LuV3O9 [P21/m] by r2SCAN -> highest spin moment of any atom 0.000 Bohr magnetons
RuO2 [P42/mnm], +1% uniaxial strain along [001], other dimensions held by optB88-vdW -> mean density of states in a window of roughly ±0.2 eV centred on E$_F$ 0.547 states/eV per atom, strain energy E$_s$ 1.666 meV/atom, stress along the uniaxial loading direction (positive for tension) 5.067 GPa
PdNi$_6$AuIn$_4$ [Pmm2] by r2SCAN (remark: doubtful: it includes the strain energy of another functional's geometry) -> ΔE$_f$ -0.05 eV atom⁻¹
AgSbBr$_4$ [R-3m] by PBE+D3(BJ) (remark: doubtful) -> mean density of states in a window of roughly ±0.2 eV centred on E$_F$ 0.502 states/eV per atom
Re2SSe3, sheet by PBEsol (remark: doubtful) -> E$_{vac}$ − E$_F$ 4.16 eV
MnFePt$_6$ [P4/mmm] by PBEsol -> D$_{calc}$ 18.45 g/cc, mean nearest-neighbour distance 2.721 Å, lattice parameter a 3.862 Å, c-axis lattice parameter 7.730 Å, ⟨d$_{NN}$⟩ (Pt site, 12-fold coordination) 2.732 Å
Pb$_2$ZrSnO$_6$ [P4mm], at 7.5 GPa by LDA -> theoretical direct gap E$_g$,dir 2.619 eV
rock-salt tin antimonide, +3% biaxial strain in the (001) plane by LDA -> average volume per atom 29.1 Å3/atom; vs measured: unstrained SnSb (Fm-3m): volume = 28.79 Å³/atom (diffraction)